{"compound": "C54-titanium disilicide", "method": "DFT (r2SCAN)", "remark": "doubtful: the average over energy may be far from the value at the Fermi level itself, and can even change the other way", "near-Fermi-level density of states (DOS, window half-width ≈ 0.2 eV) [states/eV per atom]": 0.346}
{"compound": "silicon(IV) oxide", "space_group": "Pna2_1", "system": "uniaxial strain ∥ [001]: +1.2%", "method": "non-SCC DFTB (tight binding)", "volume [Å3/atom]": 14.1, "experimental value": "unstrained SiO2 (P3221): volume 12.54 Å³/atom (diffraction)"}
{"compound": "C4MoTa2V", "space_group": "C2/m", "system": "biaxially strained by -1% in the (001) plane", "method": "DFT (r2SCAN)", "calculated energy band gap [eV]": 0.00}
{"compound": "PdNi6Cu2Sn3", "space_group": "P-3m1", "system": "at 3 GPa", "method": "PET-MAD-S 1.6 (machine-learned potential)", "volume [Å3/atom]": 13.0}
{"compound": "InN6Sc5", "space_group": "Cmmm", "system": "biaxially strained by +1.5% in the (100) plane", "method": "DFT (PBE)", "volume [Å3/atom]": 12.0}
{"compound": "monoclinic hafnium(IV) oxide", "space_group": "P2_1/c", "method": "MACE-MPA-0+D3(BJ) (machine-learned potential)", "volume [Å3/atom]": 11.6, "experimental value": "volume 11.53 Å³/atom (diffraction)"}
{"compound": "Mo4S7Se", "space_group": "Cm", "system": "+0.5% uniaxial strain along [010]", "method": "r²SCAN+D3(BJ)", "distance from sulfur to the furthest atom in its first coordination sphere [Å]": 2.408, "avg. transverse strain εT [%]": -0.092}
{"compound": "rock-salt sodium fluoride", "space_group": "Fm-3m", "method": "hybrid DFT (HSE06)", "calculated lowest direct bandgap [eV]": 8.911, "experimental value": "band gap 11.6 eV (NaCl structure)"}
{"compound": "Co3NiSi8", "space_group": "C2/m", "system": "biaxially strained by +3% in the (100) plane", "method": "DFT (PBEsol)", "volume [Å3/atom]": 13.1}
{"compound": "cubic BiRb3", "system": "uniaxial strain ∥ [110]: +1.6%", "method": "RPBE", "volume [Å3/atom]": 51.4}
{"compound": "Cd7S5Se2", "space_group": "R3m", "system": "biaxially strained by -1.5% in the (0001) plane", "method": "DFT (PBE)", "calculated energy band gap [eV]": 0.50}
{"compound": "tetragonal indium(II) telluride", "space_group": "I4/mcm", "system": "pressurized to 2 GPa", "method": "DFT (PBE)", "volume [Å3/atom]": 30.8, "experimental value": "InTe (Fm-3m) at ambient pressure: volume 29.22 Å³/atom (diffraction)"}